| compound | space group | system | theory | remark | V/N [Å^3/atom] | measured |
|---|---|---|---|---|---|---|
| indium scandium aluminum nitride InSc3Al2N6 | P3m1, #156 | - | GGA-PBE | - | 13.5 | - |
| LaAgOS | P4/nmm | - | AM05 | - | 18.2 | volume = 18.74 Å³/atom (diffraction) |
| MgCd3O4 | P3m1 | +0.5% uniaxial strain along [0001] | AM05 | - | 15.4 | - |
| In3As2Sb | I-4m2, #119 | - | GGA-PBE | - | 31.6 | - |
| RuNiZnSn | P4mm | - | GGA-PBE | - | 14.7 | - |
| magnesium zirconate (MgZrO3) | I4/mcm, #140 | - | MACE-MPA-0 (machine-learned potential) | - | 13.0 | - |
| CsO3Cl | Pnma, #62 | (001) in-plane biaxial strain of +2.4% | r²SCAN | - | 22.4 | unstrained CsO3Cl (R3m): volume = 19.67 Å³/atom (298 K, diffraction) |
| gallium aluminum nitride GaAl2N3 | P3m1, #156 | (0001) in-plane biaxial strain of +3% | GGA-PBE | - | 11.6 | - |
| CsErSe4 | P4/nbm | +0.8% uniaxial strain along [001] | SevenNet-l3i5 (machine-learned potential) | not the ground state | 30.3 | - |
| CsCl-type AgMg | - | (111) in-plane biaxial strain of -0.75% | GGA-PBEsol | - | 17.5 | unstrained AgMg (Pm-3m): volume = 17.64 Å³/atom (diffraction) |
| Zn2As2O7 | C2/m | -1% uniaxial strain along [010] | GGA-PBE | - | 12.5 | unstrained Zn2As2O7 (C2/c): volume = 12.13 Å³/atom (240 K, diffraction) |
| FeCr2O4 | Fd-3m | +1% uniaxial strain along [110] | PET-OMat-S (machine-learned potential) | - | 11.2 | unstrained FeCr2O4 (Fd-3m): volume = 10.50 Å³/atom (diffraction) |